Compound; Symmetry; Case; measured; Method; Remark; Result
monoclinic TiIrCo2Si4; #6; external pressure of 16 GPa; -; PBEsol; -; "lattice constant a 4.985 Å; lattice constant b 3.615 Å; lattice constant c 5.575 Å; density 8.460 g/cm³; mean distance to the nearest neighbour 2.363 Å; shortest distance from Ti to its first shell of neighbours 2.440 Å"
berlinite (AlPO4); P3121; -; a = 4.92, c = 10.91 Å (C8, quartz type, form stable below 800 C), density = 2.57 g/cm³ (berlinite); r2SCAN; -; "lattice constant a 4.951 Å; lattice constant c 10.97 Å; density 2.610 g/cm³; shortest distance from Al to its first shell of neighbours 1.735 Å; longest distance from Al to its first shell of neighbours 1.742 Å"
Re3Mn3In2C2; P-4m2; -4.5% biaxial strain in the (001) plane; -; PBEsol; not the ground state; "lattice constant a 3.850 Å; lattice constant c 8.244 Å; density 13.28 g/cm³; mean distance to the nearest neighbour 2.112 Å; shortest distance from Re to its first shell of neighbours 1.929 Å; longest distance from Re to its first shell of neighbours 2.135 Å"
L1₂-ordered Pt3Ag; -; -; a = 3.9 Å (AuCu3 I type (L1_2)); PBEsol; -; "lattice constant a 3.940 Å; density 18.82 g/cm³; mean distance to the nearest neighbour 2.786 Å; shortest distance from Ag to its first shell of neighbours 2.786 Å; longest distance from Ag to its first shell of neighbours 2.786 Å"
rhombohedral AgCuBr2; #160; ε_[0001] = +2.25%, uniaxial; -; PBE; -; "lattice constant a 4.137 Å; lattice constant c 21.91 Å; density 5.080 g/cm³; mean distance to the nearest neighbour 2.535 Å; shortest distance from Ag to its first shell of neighbours 2.691 Å; longest distance from Ag to its first shell of neighbours 2.737 Å"
monoclinic Zn4SSeTe2; #6; external pressure of 0.5 GPa; -; PBE; -; "lattice constant a 6.801 Å; lattice constant b 4.143 Å; lattice constant c 7.172 Å; density 5.158 g/cm³; mean distance to the nearest neighbour 2.464 Å; mean distance from the Zn site to its 4 nearest neighbours 2.545 Å"
orthorhombic Ba4Ti3O10; #64; ε_[010] = +1.2%, uniaxial; -; PBEsol; -; "lattice constant a 5.630 Å; lattice constant b 5.703 Å; lattice constant c 28.96 Å; density 6.093 g/cm³; mean distance to the nearest neighbour 2.130 Å; shortest distance from Ba to its first shell of neighbours 2.710 Å"
BaPbAl4Te8; P422; +1.5% biaxial strain in the (001) plane; -; PBE; -; "lattice constant a 8.592 Å; lattice constant c 6.707 Å; density 4.941 g/cm³; mean distance to the nearest neighbour 2.788 Å; shortest distance from Al to its first shell of neighbours 2.650 Å; longest distance from Al to its first shell of neighbours 2.669 Å"
RbYCr2O6; P4/mmm; spins alternating (100) planes; -; PBE; -; "lattice constant a 3.898 Å; lattice constant c 7.396 Å; density 5.531 g/cm³; mean distance to the nearest neighbour 2.049 Å"
rhombohedral YInAlGaO6; #146; -; -; r2SCAN; -; "lattice constant a 5.274 Å; lattice constant c 13.28 Å; density 6.175 g/cm³; mean distance to the nearest neighbour 1.965 Å; shortest distance from In to its first shell of neighbours 2.135 Å; longest distance from In to its first shell of neighbours 2.283 Å"
hexagonal Li2Co12P7; #174; -; -; PBE; -; "lattice constant a 8.899 Å; lattice constant c 3.451 Å"
rhombohedral Tl8C4Te2SeS; #160; -1% equibiaxial strain in (11-20); -; PBEsol; -; "lattice constant a 4.000 Å; lattice constant c 84.73 Å; density 8.613 g/cm³; mean distance to the nearest neighbour 2.394 Å; shortest distance from S to its first shell of neighbours 2.636 Å; longest distance from S to its first shell of neighbours 2.781 Å"
Na3V3RhO8; C2/m; -; -; PBE+U; -; "lattice constant a 10.33 Å; lattice constant b 6.139 Å; lattice constant c 6.457 Å; β of the conventional cell 122.0 °"
rhombohedral InLiH2F2; #160; external pressure of 8 GPa; -; PBEsol; -; "lattice constant a 3.793 Å; lattice constant c 13.95 Å; density 4.638 g/cm³; mean distance to the nearest neighbour 1.849 Å"
γ-P3N5; #44; -3.6% equibiaxial strain in (001); "P3N5 (Imm2): a = 2.613 Å (powder XRD, on the paper's own axes); unstrained P3N5 (γ, Imm2): density = 3.65 g/cm³"; LDA; -; "lattice constant a 2.516 Å; lattice constant b 12.34 Å; lattice constant c 4.409 Å; density 3.953 g/cm³; mean distance to the nearest neighbour 1.650 Å; shortest distance from N to its first shell of neighbours 1.561 Å"
GeSi2O6; C222; -; -; PBE; -; "lattice constant a 5.167 Å; lattice constant b 9.104 Å; lattice constant c 5.698 Å; density 2.785 g/cm³; mean distance to the nearest neighbour 1.637 Å; shortest distance from Ge to its first shell of neighbours 1.744 Å"
trigonal GeSi2C2Sn; #156; ε_[11-20] = -0.8%, uniaxial; -; PBEsol; -; "lattice constant a 3.484 Å; lattice constant c 17.57 Å; density 4.907 g/cm³; mean distance to the nearest neighbour 2.034 Å; shortest distance from C to its first shell of neighbours 1.863 Å; longest distance from C to its first shell of neighbours 2.170 Å"
monoclinic Pb6S3SeTe2; #12; -; -; PBE; -; "lattice constant a 14.61 Å; lattice constant b 4.402 Å; lattice constant c 12.46 Å; density 7.666 g/cm³; mean distance to the nearest neighbour 3.053 Å; β of the conventional cell 115.2 °"
tetragonal Hf3BC2; #139; external pressure of 16 GPa; -; PBE; -; "lattice constant a 3.264 Å; lattice constant c 13.81 Å; density 12.87 g/cm³; mean distance to the nearest neighbour 2.269 Å"
rhombohedral AlIn3O6; #146; +1.6% equibiaxial strain in (0001); -; PBE; -; "lattice constant a 5.470 Å; lattice constant c 14.06 Å; density 6.391 g/cm³; mean distance to the nearest neighbour 2.034 Å; shortest distance from Al to its first shell of neighbours 1.956 Å; longest distance from Al to its first shell of neighbours 2.021 Å"
tetragonal ZnCdNi4O8; #119; -; -; PBE; -; "lattice constant a 5.880 Å; lattice constant c 8.690 Å; density 5.975 g/cm³; mean distance to the nearest neighbour 1.964 Å"
tetragonal Na5PF2; #123; external pressure of 12 GPa; -; r²SCAN+D3(BJ); -; "lattice constant a 4.210 Å; lattice constant c 6.597 Å; density 2.612 g/cm³; mean distance to the nearest neighbour 2.202 Å; shortest distance from Na to its first shell of neighbours 2.113 Å; longest distance from Na to its first shell of neighbours 2.131 Å"
tetragonal Pb2ZrTiO6; #99; ε_[110] = -1%, uniaxial; -; PBE; -; "lattice constant a 3.973 Å; lattice constant c 9.118 Å; density 7.492 g/cm³; mean distance to the nearest neighbour 2.062 Å; shortest distance from Ti to its first shell of neighbours 1.754 Å; longest distance from Ti to its first shell of neighbours 1.754 Å"
orthorhombic NbZrV2Si4; #25; external pressure of 8 GPa; -; r2SCAN; -; "lattice constant a 3.518 Å; lattice constant b 7.088 Å; lattice constant c 4.630 Å; density 5.729 g/cm³; mean distance to the nearest neighbour 2.486 Å; shortest distance from Si to its first shell of neighbours 2.413 Å"